Computed values

With ensemble Monte Carlo (on r²SCAN's valleys corrected by HSE06), we obtain for MgZnTe₂ in R3m (bands: hse06, direction: fastest, kelvin: 300, field: 100, length: 50) a maximum electron drift velocity of 1.63 10⁷ cm/s, an electric field to reach 90% of the maximum electron drift velocity of 21 kV/cm, a threshold field Eth for peak electron velocity of 29 kV/cm, an electron velocity roll-off from the peak field Ep to 2E_p of 29 %, an electron drift velocity vd at E = 100 kV/cm of 0.91 10⁷ cm/s and an average carrier energy for electrons under a 100 kV/cm applied field of 0.728 eV.
With r²SCAN, we obtain for Cu₂BeO₂ in I4₁/acd a r2SCAN high-frequency relative permittivity of 4.74.
Experiment gives Ba5In4Sb6 (Pmmn) a volume of 36.12 Å³/atom (120 K, diffraction). With r²SCAN+rVV10, we obtain for Ba5In4Sb6 in Pmmn a volume per atom of 37 Å³/atom.
Calculations on LiY6Al3S14 in P3 with r²SCAN yield a formation energy of -2.0 eV atom⁻¹.
Measurements on Fe2GeS4 (phase not stated) find an ordered moment of 3.98 μB (for Fe, 4.2 K, Fe I site). With r²SCAN, we obtain for Fe2GeS4 in I-4 a max. atomic moment of 3.16 Bohr magnetons, a magnetic polarization J of 0.00 T and an energy change from FM to the most stable non-FM ordering of -188 meV per magnetic atom.
With HSE06, we obtain for MgBe₂O₃ in Cmc2₁ a computed bandgap energy of 7.2 eV.
With HSE06 (with r²SCAN's spin-orbit coupling added), we obtain for LuNbO₃ in Ima2 (gap: HSE06, wavelength: 589, thickness: 500) a computed Eg (with SOC) of 2.20 eV and a computed difference between the minimum direct and fundamental band gaps including spin–orbit coupling of 0.03 eV.
With HSE06, we obtain for RhIr3S6 in P-1 a computed direct band gap of 1.59 eV, a D_calc of 9.31 g cm⁻³ and an energy relative to the most stable decomposition products of 0 meV per atom.
Calculations on BiIn₂Se₄ in Imma with r²SCAN+rVV10 yield a volume per atom of 29 Å³/atom.
With rev-vdW-DF2, we obtain for CsMoOBr₃F₂ in P1̄ a volume per atom of 27 Å³/atom.
Calculations on TiNi4H in Cmmm with r²SCAN yield a bulk modulus B0 of 212 GPa.
Calculations on Sr2VWO6 in P4/mmm with r²SCAN yield a computed bandgap energy of 0.0 eV.